Calculated properties

compound; space group; case; method; remark; result; experiment
WTiS3Se; P3m1; at 3 GPa; GFN1-xTB (tight binding); -; density of states within about 0.2 eV of the Fermi level 0.529 states/eV per atom; -
V2Si; P63/mmc; -; r²SCAN; -; density of states within about 0.2 eV of the Fermi level 1.021 states/eV per atom; -
Nb2Zr2TiN5; R-3m; on the lattice of Hf2Zr2TiN5; SCAN; doubtful: the k-mesh, or the interpolation on it, may be too coarse; density of states within about 0.2 eV of the Fermi level 0.370 states/eV per atom; -
AuMnAs; P4/nmm; on the lattice of CuMnAs; PBE; doubtful; density of states within about 0.2 eV of the Fermi level 0.363 states/eV per atom; -
fct FePt; -; +1.6% biaxial strain in the (001) plane, other dimensions held; r²SCAN; -; "density of states within about 0.2 eV of the Fermi level 0.658 states/eV per atom; mean Fermi velocity 4.937 10⁵ m/s; spin polarisation near the Fermi level -59.19 %; largest spin moment on one atom 3.292 μB; energy relative to the unstrained cell 10.19 meV/atom; mean in-plane stress, positive in tension 7.019 GPa"; FePt (P4/mmm): ordered moment = 2.8 μB (for Fe, by neutron diffraction, on a bulk sample)
Pt3PdGe4; Pm; -2% uniaxial strain along [010]; r²SCAN; -; "density of states within about 0.2 eV of the Fermi level 0.243 states/eV per atom; energy relative to the unstrained cell 2.757 meV/atom; uniaxial stress, positive in tension -2.531 GPa"; -
Ti2PdRuSi4; Pm; at 3 GPa; r²SCAN; -; density of states within about 0.2 eV of the Fermi level 0.596 states/eV per atom; -
Ce2RuBiO6; P4/mmm; -; LDA; doubtful; "density of states within about 0.2 eV of the Fermi level 1.925 states/eV per atom; spin polarisation near the Fermi level 88.04 %; largest spin moment on one atom 1.088 μB"; -
Sc2CoRuO6; C2/m; -; optB88-vdW; -; "density of states within about 0.2 eV of the Fermi level 0.425 states/eV per atom; spin polarisation near the Fermi level -90.38 %; largest spin moment on one atom 1.351 μB"; -
Cu; -; -; PBEsol; -; "density of states within about 0.2 eV of the Fermi level 0.297 states/eV per atom; mean Fermi velocity 10.96 10⁵ m/s"; -
TiNbCo4; F-43m; -1.5% biaxial strain in the (001) plane; LDA; -; "density of states within about 0.2 eV of the Fermi level 1.575 states/eV per atom; largest spin moment on one atom 0.001 μB"; -
VWO4; Cmmm; at 5 GPa; optB86b-vdW+U; -; "density of states within about 0.2 eV of the Fermi level 0.194 states/eV per atom; spin polarisation near the Fermi level 28.46 %; largest spin moment on one atom 1.812 μB"; -
WMoN2; P-3m1; +2% biaxial strain in the (10-10) plane, other dimensions held; PBEsol; -; "density of states within about 0.2 eV of the Fermi level 0.466 states/eV per atom; mean Fermi velocity 7.059 10⁵ m/s; mean in-plane stress, positive in tension 17.72 GPa"; -
Lu6AuCd; Pm-3; at 4 GPa; PBE; -; density of states within about 0.2 eV of the Fermi level 1.128 states/eV per atom; -
La2RuAlO6; I4/m; -0.75% biaxial strain in the (001) plane; PBE; -; "density of states within about 0.2 eV of the Fermi level 0.427 states/eV per atom; spin polarisation near the Fermi level -89.06 %; largest spin moment on one atom 0.750 μB"; -
Hf2SSe2Te; P3m1; -; PBE+D3(BJ); -; density of states within about 0.2 eV of the Fermi level 0.196 states/eV per atom; -
ZrTaNbN3; Imm2; +1.2% biaxial strain in the (001) plane; r²SCAN; -; "density of states within about 0.2 eV of the Fermi level 0.369 states/eV per atom; energy relative to the unstrained cell 4.818 meV/atom; mean in-plane stress, positive in tension 5.801 GPa"; -
YAu2; I4/mmm; -; MS2; -; "density of states within about 0.2 eV of the Fermi level 0.358 states/eV per atom; mean Fermi velocity 6.436 10⁵ m/s"; -
NbV2In; Ama2; -0.75% biaxial strain in the (001) plane; PBE; -; "density of states within about 0.2 eV of the Fermi level 1.236 states/eV per atom; energy relative to the unstrained cell 1.102 meV/atom; mean in-plane stress, positive in tension -1.631 GPa"; -
Ni2GeSi; Pmc21; +2.4% biaxial strain in the (001) plane; LAK; -; density of states within about 0.2 eV of the Fermi level 0.284 states/eV per atom; -
Sn2GeC2; Imm2; -; LDA; doubtful: the cells may differ in a second way, such as a distortion that only some of them made, so their differences needn't come from the stated change; density of states within about 0.2 eV of the Fermi level 0.281 states/eV per atom; -
In4ISe2S; Cm; at 4 GPa; LDA; -; density of states within about 0.2 eV of the Fermi level 0.363 states/eV per atom; -
LuNbS4; I-4m2; -; PW91; -; density of states within about 0.2 eV of the Fermi level 0.137 states/eV per atom; -
Al4C2Ge; R3m; at 16 GPa; LAK; -; density of states within about 0.2 eV of the Fermi level 0.290 states/eV per atom; -
MnFeCo2Ni4; C2/m; -2.4% uniaxial strain along [001]; PBEsol; -; "density of states within about 0.2 eV of the Fermi level 1.056 states/eV per atom; spin polarisation near the Fermi level -12.07 %; largest spin moment on one atom 2.754 μB; energy relative to the unstrained cell 5.721 meV/atom; uniaxial stress, positive in tension -7.662 GPa"; -
LaAlPAs; P3m1; on the lattice of InAlPAs; PBEsol; doubtful; density of states within about 0.2 eV of the Fermi level 0.137 states/eV per atom; -
BaCuP; P6_3/mmc; at 1 GPa; PBEsol; -; density of states within about 0.2 eV of the Fermi level 0.196 states/eV per atom; -
NbSn2Te6; C2/m; on the lattice of NbPt2Te6; PBEsol; -; density of states within about 0.2 eV of the Fermi level 0.569 states/eV per atom; -
EuGa4; I4/mmm; +3% biaxial strain in the (001) plane; PBE; doubtful; "density of states within about 0.2 eV of the Fermi level 0.488 states/eV per atom; spin polarisation near the Fermi level 38.28 %"; -
cubic LaFeO3; Pm-3m; -; PBEsol; -; "density of states within about 0.2 eV of the Fermi level 0.479 states/eV per atom; spin polarisation near the Fermi level -55.62 %; largest spin moment on one atom 2.567 μB"; LaFeO3 (Pnma): ordered moment = 4.6 μB (for Fe)
HfZrC2; R-3m; -1.2% biaxial strain in the (0001) plane; PBEsol; -; "density of states within about 0.2 eV of the Fermi level 0.149 states/eV per atom; energy relative to the unstrained cell 5.990 meV/atom; mean in-plane stress, positive in tension -6.479 GPa"; -
CdZn4SeTe4; R-3m; -; r²SCAN+D3(BJ); doubtful; density of states within about 0.2 eV of the Fermi level 0.330 states/eV per atom; -